Computed values

We ran PBEsol on Cd3Zn2S4Te (space group R3m) and found that its lowest optical phonon at the zone centre (negative if imaginary) is 28.02 cm⁻¹.
We ran PBEsol on Bi1 F1 O2 Pb1 (space group #11) and found that its lowest optical phonon at the zone centre (negative if imaginary) is 57.60 cm⁻¹, its mean electronic relative permittivity is 5.078 and its long-wavelength refractive index (mean over directions) is 2.253.
We ran SevenNet-0+D3(BJ) (machine-learned potential) on ZnTiF6 (space group Fm-3m) and found that its lowest optical phonon at the zone centre (negative if imaginary) is -54.38 cm⁻¹.
When L12 NbRu₃ is calculated with PET-OMAD-S (machine-learned potential), the lowest optical phonon at the zone centre (negative if imaginary) is 147.8 cm⁻¹.
When ordered In₀.₄Ga₀.₂Al₀.₄As (space group #160) (pressurized to 1 GPa) is calculated with r2SCAN, the lowest optical phonon at the zone centre (negative if imaginary) is 36.55 cm⁻¹.
In the lab, WSe2 (P63/mmc) at ambient pressure shows a thermal conductivity of 40 W/(m K) (in the basal plane, 295 K, time-domain thermoreflectance) and a thermal conductivity of 2.45 W/(m K) (along c, 295 K, time-domain thermoreflectance). When 2H-WSe₂ (pressurized to 0.5 GPa) is calculated with r2SCAN+D3(BJ), the lowest optical phonon at the zone centre (negative if imaginary) is 24.28 cm⁻¹, the mean lattice thermal conductivity at 300 K is 40.72 W/(m K), the lattice thermal conductivity across the c axis at 300 K is 59.14 W/(m K), the lattice thermal conductivity along the c axis at 300 K is 3.877 W/(m K) and the mean lattice thermal conductivity at 300 K with a single isotope of each element is 43.96 W/(m K).
We ran PET-MAD-S 1.6 (machine-learned potential) on ordered In₀.₈Al₀.₂As₀.₂Sb₀.₈ (space group #160) and found that its lowest optical phonon at the zone centre (negative if imaginary) is 28.59 cm⁻¹.
When BaSiTeO6 (space group P-6c2) is calculated with vdW-DF2, the lowest optical phonon at the zone centre (negative if imaginary) is 57.81 cm⁻¹.